Calculated properties

Q: What does PBE give for AsNbO4 (Cmcm)?
A: The E_form is -1.96 eV/atom.

Q: What does LDA give for SnSiO4 (Cmmm, no. 65) (+2.25% [001]/[010] shear strain)?
A: The static k value is 12.6.

Task: estimate the PBE0@PBE result for HfMgK2O4 (C2/m, no. 12) (uniaxially strained by +2% along [001], zero transverse strain).
Answer: calculated lowest direct band-gap energy E_dir 6.492 eV

Q: What does RPBE give for tantalum pentoxide (Cmmm, no. 65) (uniaxial strain ∥ [100]: +3%) (remark: doubtful)?
A: The conduction-band effective mass is 0.41 m_e.

Q: What does PBEsol give for D022 titanium trialuminide (at 4.5 GPa) (remark: without LO-TO splitting)?
A: The maximum zone-center phonon frequency (no LO-TO splitting) is 369 cm-1.

Q: What does HSE06@PBE give for a sheet of GaSe (+1.5% uniaxial strain in its plane, at right angles to a shortest lattice vector)?
A: The calculated E_g is 2.43 eV.

Experimentally, FeGe (hexagonal kagome (CoSn type), P6/mmm) has a band gap of 0 eV (metallic, no gap).
Task: estimate the TPSS result for hexagonal FeGe (P6/mmm) (no spin).
Answer: calculated E_g 0.00 eV

Task: estimate the PBEsol result for K2NiF4-type potassium tetrafluoromanganate(II) (ε_biax = -0.5% in the (001) plane).
Answer: strain along the (001) plane normal 0.388 %

Task: estimate the r2SCAN result for Ga2PtLi (Fm-3m, no. 225).
Answer: E_form -0.66 eV/atom

Q: What does PBE give for TaNbN2 (Imm2)?
A: The conduction-band effective mass is 0.46 m_e.

In experiments on ZnSiO3 (C2/c), the volume is 11.05 Å³/atom (diffraction).
Q: What does rigid-ion Morse (force field) give for ZnSiO3 (Ibam)?
A: The volume is 14.1 A^3/atom.

Task: estimate the r2SCAN result for La2NiSiTe6 (P4/mmm) (at 5 GPa).
Answer: average DOS within approximately ±0.2 eV of the Fermi level 0.483 states/eV per atom